First-principles data

Crystal, Space group, System, Functional, Remark, Result, experimental value
Pb₈S₅SeTe₂, "P2/m, #10", -, HSE, -, calculated minimum direct band gap 0.685 eV, -
CdSnO₂, "Pmm2, #25", -, r²SCAN, -, calculated minimum direct band gap 0.773 eV, -
zinc tin arsenide, "Cm, #8", -, GGA-PBEsol, doubtful: it relaxed to a cell whose proportions differ from the given one's by over 8%, heat of formation -0.1 eV per atom, "ZnSnAs2 (I-42d): formation enthalpy = -58.6 kJ/mol, or -0.152 eV/atom"
Ba₃Lu₂O₆, "I4/mmm, #139", -, MACE-MPA-0 (machine-learned potential), -, compression modulus 86 GPa, -
CsHg₂TlTe₄, "I222, #23", -, PBEsol+D3(BJ), doubtful: it relaxed to a cell whose proportions differ from the given one's by over 8%, volume 35 Å^3/atom, -
MnBAsO, "Pmc2₁, #26", at a pressure of 12 GPa, HSE12, -, magnetic moment 0.0 μB per atom, -
Sr₂BiI, "R3̄m, #166", -, HSE, -, "single-crystal elastic constant C13 12.93 GPa; single-crystal elastic constant C33 29.28 GPa; single-crystal elastic constant C44 11.55 GPa; Poisson's ratio ν_H in the Hill approximation 0.258; polycrystalline longitudinal sound velocity 2.726 km s⁻¹; speed of sound (shear waves, polycrystal) 1.558 km s⁻¹", -
C₆H₁₆ClN, "P31c, #159", at a pressure of 1.5 GPa, rVV10, -, volume 8 Å^3/atom, "C6H16ClN (P31c) at ambient pressure: volume = 8.60 Å³/atom (120 K, diffraction)"